According to r2SCAN+U, SrCeV₂O₈ in I4̄ (non-spin-polarized) has a bulk elastic modulus of 127 GPa. At the r²SCAN level, cubic boron arsenide in F4̄3m shows a ρ of 5.20 g/cm3, an E_hull (compound itself excluded from the hull) of 19 meV atom⁻¹ and a cohesive energy of 4.63 eV/atom. In the lab, BAs (F-43m) shows a density of 5.22 g/cm³. At the r2SCAN+rVV10 level, FeHf4S8 in F-43m shows a bulk elastic modulus of 71 GPa. At the r²SCAN level, Sr3ScAs3 in Cmce shows a formation energy of -1.40 eV/atom. According to HSE06, molybdenum trioxide-II has a calculated Eg^dir of 4.23 eV. As measured, MoO3 (orthorhombic alpha-MoO3, Pnma) has a smallest direct gap of 3.2 eV (nanostructure, diffuse reflectance spectroscopy). At the r²SCAN level, SmPd₅Ag₄ in P4̄m2 shows a phonon-limited resistivity at 300 K along the most conductive direction (r2SCAN) of 6.84 μΩ cm. At the r²SCAN level, Ag₃Cd₂In in P2/c shows a formation energy of -0.06 eV/atom. According to r²SCAN, NaNi4O5 in P-1 has a formation energy of -1.23 eV/atom.